{"formula": "GaAl₃O₆", "sg": "R3̄", "case": "biaxially strained by +2% in the (0001) plane, cell otherwise fixed", "xc": "HSE06@PBE", "calculated smallest direct gap [eV]": 6.172, "expt.": "GaAl3O6 (alloy, R-3c): band gap 7.88 eV (film, XPS energy-loss onset)"}
{"formula": "HAlO₂", "sg": "Pmmn", "xc": "PBE+D3(BJ)", "bulk modulus [GPa]": 86, "expt.": "HAlO2 (phase not stated): bulk modulus 134 GPa"}
{"formula": "Zn6TeSe5", "sg": "R32", "case": "on the lattice of Mn6TeSe5", "xc": "PBEsol", "calculated band gap [eV]": 0.00}
{"formula": "KNaFeF₄", "sg": "I4mm", "xc": "PBEsol", "volume [Å³/atom]": 14.7}
{"formula": "TiSi₂GeO₈", "sg": "P1̄", "case": "fixed SnSi₂GeO₈ cell", "xc": "PBEsol", "hole mass (harmonic mean over directions) [m_e]": 1.499}
{"formula": "lead zirconate titanate 50/50", "sg": "P4mm", "case": "ε_biax = +2.4% in the (001) plane", "xc": "HSE06", "calculated smallest direct gap [eV]": 3.184}
{"formula": "Ta₂CN", "sg": "P4/nmm", "case": "ε_biax = +3% in the (100) plane", "xc": "WC", "density of states within about 0.2 eV of the Fermi level [states/eV per atom]": 0.379, "energy relative to the unstrained cell [meV/atom]": 34.85, "mean in-plane stress, positive in tension [GPa]": 16.22}
{"formula": "Hf₄Ni₃P₈", "sg": "P4̄m2", "case": "fixed Ti₄Ni₃P₈ cell", "xc": "PBE", "mean distance to the nearest neighbour [Å]": 2.380, "mean distance from the Hf site to its first shell of neighbours [Å]": 2.694}